Q: What does PBEsol give for Cu3In3SiSe8 in P-4, No. 81 (on the lattice of Cu3Ga3SiSe8) (remark: without LO-TO splitting)?
A: The highest phonon wavenumber at q = 0 (without LO–TO splitting) is 436 cm⁻¹.

Q: What does PET-MAD-S 1.6 (machine-learned potential) give for K2TiO3 in Imm2, No. 44 (remark: without LO-TO splitting)?
A: The highest phonon wavenumber at q = 0 (without LO–TO splitting) is 831 cm⁻¹.

Q: What does r²SCAN+rVV10 give for GeSb4STe6 in P-3m1, No. 164 (remark: without LO-TO splitting)?
A: The highest phonon wavenumber at q = 0 (without LO–TO splitting) is 218 cm⁻¹.

Task: estimate the rigid-ion Morse (force field) result for rocksalt CaO (+2% biaxial strain in the (110) plane, other dimensions held) (remark: without LO-TO splitting).
Answer: highest phonon wavenumber at q = 0 (without LO–TO splitting) 366 cm⁻¹
Experiment gives unstrained CaO (Fm-3m) a highest zone-centre phonon of 295 cm⁻¹ (infrared dielectric response).

Task: estimate the EAM (force field) result for W2Co3Al in Cmmm, No. 65 (-3.6% biaxial strain in the (001) plane, other dimensions held) (remark: without LO-TO splitting).
Answer: highest phonon wavenumber at q = 0 (without LO–TO splitting) 354 cm⁻¹

Q: What does PBEsol give for Sr2ZnTe2F2 in P-4m2, No. 115 (+3.6% biaxial strain in the (100) plane) (remark: without LO-TO splitting)?
A: The highest phonon wavenumber at q = 0 (without LO–TO splitting) is 267 cm⁻¹.

Q: What does HSE06 give for Ag3AsSe4 in P-43m, No. 215 (-0.8% biaxial strain in the (111) plane) (remark: without LO-TO splitting)?
A: The highest phonon wavenumber at q = 0 (without LO–TO splitting) is 267 cm⁻¹.

Task: estimate the r2SCAN result for Ga2AlP2Sb in I-4m2 (at 3 GPa) (remark: without LO-TO splitting).
Answer: highest phonon wavenumber at q = 0 (without LO–TO splitting) 436 cm⁻¹